Computed values

According to PBEsol, ε-hafnium dihydride [I4/mmm] has an atomic volume of 8.5 Å³ per atom. As measured, it has a volume of 8.79 Å³/atom (diffraction).

According to PBE, trigonal ordered In₀.₅Al₀.₅N [P3m1] (-1.2% (10-10) biaxial strain) has an atomic volume of 13.2 Å³ per atom.

According to PBE, TiMoN [I41md] has an atomic volume of 12.2 Å³ per atom.

At the PW91 level, antiperovskite MgCNi₃ shows an atomic volume of 11.2 Å³ per atom.

At the MACE-MPA-0 (machine-learned potential) level, CuAu-ordered InGaP2 [P-4m2] shows an atomic volume of 23.8 Å³ per atom.

According to PBE, zinc blende cadmium selenide [F-43m] (at a pressure of 4.5 GPa) has an atomic volume of 27.4 Å³ per atom. In experiments on CdSe (P63mc) at ambient pressure, the volume is 28.05 Å³/atom (diffraction).

According to PBEsol, cesium silver bismuth bromide double perovskite (at a pressure of 3 GPa) has an atomic volume of 32.1 Å³ per atom.

At the r2SCAN level, hexagonal YSeH [P-6m2] (+0.8% strain applied along the [11-20] axis) shows an atomic volume of 16.7 Å³ per atom.

According to PBEsol, Cu3Au-type InPt₃ (-1.5% (001) biaxial strain) has an atomic volume of 15.7 Å³ per atom. Experiment gives unstrained InPt3 (Pm-3m) a volume of 15.86 Å³/atom (diffraction).

At the PET-OMAD-S (machine-learned potential) level, monoclinic ordered CdSe₀.₅S₀.₅ [Cm] shows an atomic volume of 26.4 Å³ per atom.

According to SCAN, B2 CaCd [Pm-3m] has an atomic volume of 27.2 Å³ per atom.

At the PBE level, orthorhombic NiLuC₂ [Amm2] shows an atomic volume of 11.7 Å³ per atom.

According to PBEsol, rhombohedral silver bismuth telluride [R-3m] has an atomic volume of 28.1 Å³ per atom. In the lab, AgBiTe2 (P-3m1) shows a volume of 29.89 Å³/atom (diffraction).

At the PBEsol level, hexagonal MoNbN₂ [P6₃/mmc] shows an atomic volume of 10.2 Å³ per atom.

According to PBEsol, cubic yttrium platinum bismuthide [F-43m] has an atomic volume of 24.5 Å³ per atom.

At the PBE level, rock salt lithium chloride [Fm-3m] (+1.2% (001) biaxial strain) shows an atomic volume of 17.3 Å³ per atom. As measured, unstrained LiCl (Fm-3m) has a volume of 17.00 Å³/atom (diffraction).

At the PET-MAD-S 1.6 (machine-learned potential) level, sinoite (disilicon dinitride oxide) shows an atomic volume of 11.9 Å³ per atom. Measurements on Si2N2O (Cmc21) find a volume of 11.82 Å³/atom (diffraction).

According to PBEsol, hcp lutetium (+2% (0001) biaxial strain) has an atomic volume of 28.4 Å³ per atom. When unstrained Lu (P63/mmc) is measured, the volume is 29.50 Å³/atom (diffraction).

According to PBE, cubic ordered Cd₀.₇₅Hg₀.₂₅Se [P-43m] has an atomic volume of 30.4 Å³ per atom.

At the PBE level, tetragonal ordered Sc₀.₅Al₀.₅N [P-4m2] (-2.4% (001) biaxial strain) shows an atomic volume of 12.3 Å³ per atom.

At the PET-OMAD-S (machine-learned potential) level, tetragonal ZnCd₂Se₃ [I-4m2] shows an atomic volume of 26.1 Å³ per atom.

According to PET-OMAD-S (machine-learned potential), face-centered cubic zirconium has an atomic volume of 22.2 Å³ per atom. As measured, Zr (Im-3m) has a volume of 23.72 Å³/atom (diffraction).

At the PET-OMAD-S (machine-learned potential) level, tetragonal Sc₂BGe₂ [I4/mmm] shows an atomic volume of 17.9 Å³ per atom.

At the PET-MAD-S 1.6 (machine-learned potential) level, hexagonal ZnKSb [P-6m2] shows an atomic volume of 31.3 Å³ per atom. Experimentally, ZnKSb (P63/mmc) has a volume of 31.24 Å³/atom (diffraction).